Q: What does optB88-vdW give for NbWS4 in Cm (under uniaxial strain of -1.5% in the [010] direction)?
A: The cell volume per atom is 18.8 Å^3/atom.

Q: What does PBE give for murashkoite (FeP) (-2% isotropic strain within the (010) plane)?
A: The net magnetic moment μ is 0.00 μB per atom.

Q: What does PBEsol give for Ag2H in P-3m1?
A: The density of states within about 0.2 eV of the Fermi energy is 0.137 states/eV per atom.

Task: estimate the MACE-MPA-0 (machine-learned potential) result for TmFe2In in Fm-3m.
Answer: B0 78 GPa

Task: estimate the r2SCAN result for In2GaP2As in P3m1.
Answer: mass density 4.879 g/cc, mean NN distance 2.472 angstrom, a-axis length 4.120 angstrom, cell length c 10.10 angstrom and average distance from the As site to its 4 nearest neighbors 2.538 angstrom

Q: What does PBE give for CaMnBi2 in I-4m2 (remark: doubtful: it includes the strain energy of another functional's geometry)?
A: The formation energy is -0.29 eV/atom.

Q: What does r2SCAN+D3(BJ)-ATM give for MgIn2HfO6 in P-3m1 (+2.25% [11-20] uniaxial strain, lateral dimensions fixed) (remark: doubtful)?
A: The hole effective mass mh* harmonically averaged over directions is 2.069 m_0.

As measured, ScN (Fm-3m) has a volume of 11.46 Å³/atom (diffraction).
Q: What does PW91 give for rock-salt ScN?
A: The cell volume per atom is 11.5 Å^3/atom.

Task: estimate the PBEsol result for Li2InPTe in P4/mmm (remark: without LO-TO splitting).
Answer: highest phonon wavenumber at q = 0 (without LO–TO splitting) 446 1/cm

Q: What does HSE06@PBE give for Pb2GaSbO6 in P4/mmm (under uniaxial strain of +1.5% in the [110] direction)?
A: The theoretical Eg^dir is 1.796 eV.

Task: estimate the PBE result for ScGaN2 in P3m1 (pressure: 3 GPa).
Answer: theoretical Eg^dir 2.295 eV

Task: estimate the PBEsol result for Co5Pd3 in C2/m (under uniaxial strain of -4.5% in the [010] direction).
Answer: theoretical Eg 0.00 eV

When YS (Fm-3m) is measured, the shear modulus is 48.88 GPa (NaCl type, polycrystal), the Young's modulus is 125.5 GPa (single crystal, isotropic average of ultrasonic single-crystal elastic constants), the C11 is 250 GPa and the C12 is 20 GPa.
Task: estimate the LDA result for NaCl-type YS.
Answer: density of states within about 0.2 eV of the Fermi energy 0.415 states/eV per atom, average vF 9.549 10⁵ m/s, VRH shear modulus G 51.92 GPa, Hill-averaged Young's modulus 135.2 GPa, C11 286.0 GPa and C12 28.09 GPa

Task: estimate the PET-OMAD-S (machine-learned potential) result for Ga2NSb in P-4m2.
Answer: cell volume per atom 18.6 Å^3/atom

When unstrained InN (P63mc) is measured, the band gap is 0.7 eV (photoluminescence).
Q: What does PBEsol give for B1 InN (ε_biax = +2.4% in the (001) plane, all other strains zero)?
A: The theoretical Eg is 0.00 eV.

Q: What does r2SCAN give for BaSrZrTiO6 in Pmm2 (+3% isotropic strain within the (001) plane) (remark: doubtful)?
A: The d_min(O–first shell) is 1.813 angstrom.

In the lab, unstrained HgSe (F-43m) shows a highest zone-centre phonon of 133 cm⁻¹ (90 K, Raman scattering).
Q: What does Stillinger-Weber (force field) give for zinc-blende HgSe in F-43m (ε_biax = +2.4% in the (111) plane, all other strains zero) (remark: without LO-TO splitting)?
A: The highest phonon wavenumber at q = 0 (without LO–TO splitting) is 207 1/cm.

Q: What does r2SCAN give for WMoO6 in Imma (under uniaxial strain of +1% in the [010] direction)?
A: The cell volume per atom is 14.2 Å^3/atom.

Task: estimate the PBEsol result for CoPt2Ni3 in Cm (+2.4% isotropic strain within the (100) plane).
Answer: a-axis length 10.76 angstrom, b 2.698 angstrom, cell length c 5.265 angstrom, mass density 13.96 g/cc, mean NN distance 2.518 angstrom and d_min(Pt–first shell) 2.518 angstrom

Task: estimate the SevenNet-0 (machine-learned potential) result for AlInO3 in R-3c.
Answer: formation energy -2.21 eV/atom

Task: estimate the PBEsol result for InAlN2 in P3m1 (under uniaxial strain of +1.5% in the [0001] direction).
Answer: avg. transverse strain εT -0.368 %

In experiments on LiMgBi (F-43m), the band gap is 0.4 eV (antifluorite type).
Task: estimate the PBEsol result for half-Heusler LiMgBi in F-43m (remark: doubtful).
Answer: theoretical Eg 0.56 eV

Task: estimate the r2SCAN result for YSc4InN6 in Cm (under uniaxial strain of -3% in the [010] direction).
Answer: a-axis length 10.37 angstrom, b 4.475 angstrom, cell length c 6.579 angstrom, mass density 5.366 g/cc, mean NN distance 2.226 angstrom and d_min(N–first shell) 2.200 angstrom

Q: What does r2SCAN+rVV10 give for Co10Rh5Ni in Pm?
A: The density of states within about 0.4 eV of the Fermi energy is 0.799 states/eV per atom, the spin polarization near the Fermi level is -52.28 % and the max. atomic spin moment ms is 2.067 Bohr magnetons.